CrB-type tantalum monoboride, shear strain of +4.5% between the [100] and [010] directions
functional: HSE06 hybrid DFT
calculated band gap: 0.00 eV
expt.: unstrained TaB (Cmcm): band gap 0 eV (a metal, no gap)

RbTlTeSe₄ (space group Cm), fixed KTlTeSe₄ cell
functional: DFT-LDA
calculated band gap: 0.50 eV

ordered AlP₀.₅Sb₀.₅ (space group P3m1), 4 GPa
functional: PBE0
calculated band gap: 1.68 eV

Cd₂TiSe₂S₂ (space group Fmm2), fixed Cd₂SnSe₂S₂ cell
functional: HISS+SOC
calculated band gap: 2.49 eV

paramontroseite VO2 (space group Pnma), -1.2% biaxial strain in the (010) plane
functional: HSE12s
remark: doubtful
calculated band gap: 2.00 eV
expt.: unstrained VO2 (monoclinic M1, P21/c): band gap 0.6 eV

intermetallic Sc₈In (space group I4/mmm)
functional: HSE06 hybrid DFT
calculated band gap: 0.00 eV

zinc-blende magnesium telluride
functional: HSE06 hybrid DFT
calculated band gap: 3.28 eV
expt.: band gap 3.67 eV (2 K)

ordered CuAl₀.₅In₀.₅Se₀.₅S₀.₅Te (space group P1)
functional: PBEsol+D3
calculated band gap: 0.31 eV

AlN (space group F-43m), -1% uniaxial strain along [111]
functional: sX-LDA
calculated band gap: 4.26 eV
expt.: unstrained AlN (zincblende, F-43m): band gap 5.34 eV

ordered Hf₀.₂Zr₀.₈ (space group Immm), +2% equibiaxial strain in (010)
functional: HSE06 hybrid DFT
calculated band gap: 0.00 eV

1T-hafnium disulphide
functional: HSE06+D3(BJ)
calculated band gap: 1.84 eV
expt.: band gap 2.06 eV (20 K, transmittance and thermoreflectance)

ordered Hg₀.₅Zn₀.₅S₀.₇₅Se₀.₂₅ (space group P3m1)
functional: HSE12
calculated band gap: 1.08 eV